SrBi2Ta2O9 (I4/mmm) by HSE06 => computed band-gap energy 3.59 eV [experimental value: SrBi2Ta2O9 (Cmc21): band gap 3.94 eV (photoconductivity)]
MgHgSe₂ (I-42d) by r²SCANh => E_f -0.89 eV/atom
Sc₃ZrO (P4/mmm) by r2SCAN => E_f -1.18 eV/atom
Ti5O (C2/m) by r2SCAN => bulk modulus 145 GPa
YPtBi (331) surface (F-43m) by r²SCAN+rVV10 => surface energy 1.45 J/m^2
Hf₆In₂N (Fm-3m) by r2SCAN => density 12.45 g/cm^3, energy above the lowest-energy combination of other phases 71 meV per atom, cohesive energy E_c 5.85 eV/atom, density of states at the Fermi level 0.99 per eV per atom
Zr₂B₃ (Cmcm) by r2SCAN => atomic volume 11.6 Å3/atom
Y₃C₅ (P4/mmm) by r2SCAN => net magnetic moment μ 0.00 μB per atom
Zr₆PdZn (Pm-3) by isotropic Eliashberg theory in PBEsol => superconducting critical temperature T_c from the isotropic Eliashberg equations 7.5 K
V₂AlN (10-12) surface (P6₃/mmc) by PBEsol => work function Φ 3.90 eV
pyrochlore Gd₂Sn₂O₇ by Meep, on r²SCAN with the gap of HSE06 => extinction ratio of the wire grid at 193 nm 13.4 dB, wire-grid transmission for the passed polarisation at 193 nm 39 %
Pr₂Si (Pnma) by r2SCAN (remark: 4f moments left out) => largest atomic magnetic moment 0.37 μB, net magnetization 0.24 T, unsigned degree of spin polarisation at E_F 0.00 %, FM stabilisation energy against the most favourable competing order 22 meV per magnetic atom
Mg₂MnWO₆ (R3) by r²SCAN+U with independent particles and r²SCAN+U's gap, at 589 nm => refractive-index anisotropy Δn at 589 nm (when below the direct energy gap) 0.022, refractive index at 589 nm (for photon energies below the direct gap) 2.43
orthorhombic BiCrO₃ by r²SCAN+U => largest atomic magnetic moment 2.41 μB, net magnetization 0.00 T, FM stabilisation energy against the most favourable competing order -30 meV per magnetic atom [experimental value: BiCrO3 (C2/c): saturation moment per atom 0.01 μB (in a saturating field, approximate weak net moment of antiferromagnet, below 120 K); BiCrO3 (monoclinic distorted perovskite, C2/c): ordered moment 2.55 μB (powder, for Cr, neutron diffraction)]
MgIn2SnN4 (I-42m) by r2SCAN => bulk modulus 136 GPa
Mg₂Zn₃SeS₄ (I-4m2) by r2SCAN => net magnetic moment μ 0.00 μB per atom
Ba5Ga6O14 (Cmc21) by r²SCAN+rVV10 (remark: without LO-TO splitting) => maximum zone-center phonon frequency (no LO-TO splitting) 749 cm⁻¹
MgO (Fm-3m) by r²SCAN+U+rVV10, from the elastic constants => longitudinal elastic wave velocity of the polycrystalline aggregate 9.88 km s⁻¹, polycrystalline shear wave velocity v_s 6.17 km s⁻¹, Θ_D (elastic) 962 K [experimental value: longitudinal speed of sound 9.57 km/s, transverse speed of sound 6.05 km/s (Voigt-Reuss-Hill average of measured elastic constants), Debye temperature 936 K (periclase, 298 K, from elastic constants, from room-temperature elastic moduli)]
Cu(NH3)Cl (I213) by r2SCAN => computed band-gap energy 2.50 eV
LaMoO₃ (Pnma), temperature: 300, grain: 50 by Boltzmann equation in r²SCAN+U (remark: without scattering by spins) => average lattice thermal conductivity at 300 K from the Boltzmann transport equation with r2SCAN+U 5.23 W/mK, r2SCAN+U BTE phonon thermal conductivity κ_ph in the direction of poorest heat conduction at 300 K 5.02 W/mK, κ_lat anisotropy ratio (max/min) at 300 K from BTE calculations using r2SCAN with a Hubbard U correction 1.07, r2SCAN+U direction-averaged lattice thermal conductivity κ_L for 50 nm grains at 300 K 3.0 W/mK
Nd₂Cu₂Hg (P4/mbm) by r²SCAN, from the optical spectrum => plasma frequency of the Drude term 3.92 eV
Ta₃C₂ (011) surface (Immm) by r2SCAN => work function Φ 3.72 eV
UMn (Fd-3m) by PBEsol => E_f 0.00 eV/atom
MgGaF₅ (C222₁), temperature: 100 by r2SCAN => c-axis κ_lat at 100 K from first-principles Boltzmann transport (r²SCAN) 40.59 W/mK